formula, symmetry, case, functional, remark, mean atomic volume [Å³ per atom], measured
Ga2CS, R3m, -, r2SCAN+D3(BJ), -, 16.1, -
Li2SiO3, "Cmc21, #36", -3.6% (001) biaxial strain, DFT (r2SCAN), -, 9.2, "unstrained Li2SiO3 (Cmc21): volume 9.83 Å³/atom (298 K, diffraction)"
Mg3Zn3Al4N8, C2, +3% uniaxial strain along [010], DFT (r2SCAN), -, 11.2, -
ZnMgGeSe4, "C2/m, #12", -, SevenNet-0 (machine-learned potential), -, 24.9, -
Ni2Sr3O5, "Immm, #71", -, rigid-ion Morse (force field), doubtful: it relaxed to a cell whose proportions differ from the given one's by over 8%, 14.6, -
BiIn, "P4/nmm, #129", -, DFT-PBE, -, 31.1, volume 29.88 Å³/atom (diffraction)
ordered In0.25Al0.75As, "P-43m, #215", "ε_[001] = +0.75%, uniaxial", PET-OMAD-S (machine-learned potential), -, 24.2, -
baddeleyite-type TiO2, P21/c, -, SevenNet-0 (machine-learned potential), -, 9.9, volume 8.68 Å³/atom (diffraction)
CoIrSi2, "P21, #4", -, DFT-PBEsol, -, 12.0, -
PbLi2, "Fm-3m, #225", -, DFT-PBEsol, -, 23.6, -
CoMnCTe, Pmn21, -, DFT-PBEsol, -, 13.6, -
Zr2PbCaO6, "Pmm2, #25", -, DFT (r2SCAN), -, 14.4, -
LuLaO3, "P3m1, #156", "ε_[0001] = -0.8%, uniaxial", SevenNet-l3i5+D3(BJ) (machine-learned potential), -, 14.3, -
alpha-BeSO4, -, -, DFT-PBEsol, -, 11.9, volume 11.59 Å³/atom (diffraction)
Ni2RuTiSi8, "P2/m, #10", at 2 GPa, PET-OMat-S (machine-learned potential), -, 14.3, -
PtSb2, "P-3m1, #164", -, DFT (LDA), -, 22.8, PtSb2 (Pa-3): volume 22.28 Å³/atom (diffraction)
Au7Pt, "Fm-3m, #225", -, DFT (LDA), -, 16.5, -
zinc blende CdSe, "F-43m, #216", +2% (001) biaxial strain, DFT-PBE, -, 30.1, unstrained CdSe (P63mc): volume 28.05 Å³/atom (diffraction)
In2NAs, "R3m, #160", -3% (0001) biaxial strain, PET-OMat-S (machine-learned potential), -, 21.4, -
PtTiSi, "Pnma, #62", +1% (001) biaxial strain, DFT-PBEsol, -, 14.7, -
MgCuO2, P3m1, P3m1 order with 25% unlike pairs, DFT-PBEsol, -, 11.5, -
BiSbTe3, P3m1, -, rev-vdW-DF2, -, 33.7, -
ordered Ba0.5Sr0.5ZrO3, "P4/mmm, #123", +2.4% (001) biaxial strain, DFT-PBEsol, -, 14.9, -
V2HfWO8, "Cmmm, #65", -, PET-OMat-S (machine-learned potential), -, 11.6, -
CsHoMnSe3, Cmcm, -, DFT-PBE, -, 31.4, -
antifluorite Rh2P, -, -, vdW-DF-cx, -, 14.0, volume 13.85 Å³/atom (diffraction)
SnZrTe4, "P-3m1, #164", -, r2SCAN+rVV10, -, 32.0, -
AgCuAl6, P-6m2, at 2.5 GPa, DFT (r2SCAN), -, 16.2, -
PbMgCu4, "P-6m2, #187", at 10 GPa, DFT-PBE, -, 14.4, -
ordered CsPbCl0.5Br2.5, "Fmm2, #42", -0.8% (010) biaxial strain, DFT (LDA), -, 35.6, -
NiSi, "Pmmn, #59", -, DFT (r2SCAN), -, 11.3, NiSi (Pnma): volume 12.09 Å³/atom (diffraction)
Mg2Cd4Se3Te3, P3m1, -2.4% uniaxial strain along [11-20], DFT-PBEsol, -, 30.2, -